Simulation summary

Formula  Symmetry  Case  measured  Method  Remark  Result
NiTa7  P4/mmm  -  -  HISS  -  calculated E_g 0.0 eV
Ba2SrPbPt2O6  Cm  -1.6% biaxial strain in the (010) plane  -  SevenNet-l3i5 (machine-learned potential)  -  cell volume per atom 17 Å^3/atom
NaBrF2  P63/mmc  -  -  PBE0-1/3+SOC  doubtful: the cell is unstable against strain in DFT  single-crystal elastic constant C11 38.04 GPa; single-crystal elastic constant C12 12.94 GPa; single-crystal elastic constant C13 19.26 GPa; single-crystal elastic constant C33 73.76 GPa; single-crystal elastic constant C44 -3.13 GPa
MgZnTe2  Pmn21  -  -  BLYP  -  calculated E_g 1.3 eV
wurtzite ZnTe  P63mc  +3% biaxial strain parallel to (11-20)  unstrained ZnTe (P63mc): volume = 27.59 Å³/atom (diffraction)  MACE-MPA-0 (machine-learned potential)  -  cell volume per atom 31 Å^3/atom
cubic double perovskite Sr2AlNbO6  -  +3% biaxial strain parallel to (111)  -  DFT (LDA)  -  cell volume per atom 12 Å^3/atom
BaTi2N3  Immm  -  -  DFT (LDA)  doubtful: it includes the strain energy of another functional's geometry  ΔH_f -1.7 eV/atom
KSbSe2  R-3m  -  KSbSe2 (P-1): volume = 30.48 Å³/atom (diffraction)  MS0  -  cell volume per atom 30 Å^3/atom